DFT results

[PBEsol] IrCo5Ni in I4mm, no. 107: net moment = 1.2 μB per atom
[HSE06+D3(BJ)] V2WS4Te2 in P3m1, no. 156, on the lattice of Ta2WS4Te2: net moment = 0.2 μB per atom
[PBEsol] Mn2CoPt2Ni3 in Amm2, no. 38: net moment = 1.2 μB per atom
[LDA] Y3Ni2MnAl3 in P-62m, no. 189, spins 120° spiral: net moment = 0.0 μB per atom
[HSE06] rutile molybdenum(IV) oxide in P4_2/mnm, no. 136, -0.75% biaxial strain in the (110) plane: net moment = 0.7 μB per atom
[r²SCAN+D3(BJ)] β-O in R-3m, +2% biaxial strain in the (0001) plane: net moment = 1.0 μB per atom
[r2SCAN] MnFe2Si in P4/mmm, no. 123, spins parallel: net moment = 0.8 μB per atom [measured: MnFe2Si (L2_1, Fm-3m): saturation moment per atom 0.44 μB]
[r2SCAN] V2CrRh5 in Imm2, no. 44 (remark: doubtful): net moment = 0.3 μB per atom
[HSE06] Zn7CuO8 in P4/mmm, no. 123: net moment = 0.1 μB per atom
[HSEsol] C4H12CuN2O6 in C2/c: net moment = 0.0 μB per atom
[HSE06] Sr2LuFeO6 in Fm-3m, +2% biaxial strain in the (001) plane, other dimensions held (remark: not the ground state): net moment = 0.3 μB per atom
[PBEsol] CoNiAg2 in P-6m2: net moment = 0.5 μB per atom
[LDA] HfV2SSe5 in P3m1, on the lattice of HfZr2SSe5: net moment = 0.3 μB per atom
[r2SCAN] Fe3Al2Sn in P-3m1, no. 164: net moment = 1.0 μB per atom
[PBEsol+D3] ErSeBr in Pmmn, no. 59 (remark: not the ground state): net moment = 1.0 μB per atom
[r2SCAN] Fe4Co4PtNi in Amm2, no. 38, -1.5% uniaxial strain along [001]: net moment = 1.9 μB per atom
[HSE06] MnAu5 in Amm2, no. 38 (remark: not the ground state): net moment = 0.8 μB per atom
[SCAN] FePt in R-3m: net moment = 1.6 μB per atom [measured: FePt (P4/mmm): saturation moment per atom 1.7 μB (magnetization)]
[BEEF-vdW] MnFe9CoPt in I4/mmm, I4/mmm order with 100% unlike pairs: net moment = 2.3 μB per atom
[r²SCAN+rVV10] Ti2FeNi9 in P4/mmm, no. 123: net moment = 0.5 μB per atom
[HSE06] neptunium diboride in P6/mmm, no. 191: net moment = 0.0 μB per atom [measured: saturation moment per atom 0.1 μB (AlB2 type, approximate, magnetization)]
[SOGGA] tetragonal spinel ZnV2O4, +3% biaxial strain in the (001) plane: net moment = 0.0 μB per atom
[r2SCAN] Ta3Nb2CrC6 in P3m1, no. 156: net moment = 0.2 μB per atom
[MS-B86bl] Fe10CoNi in P-1, no. 2: net moment = 2.4 μB per atom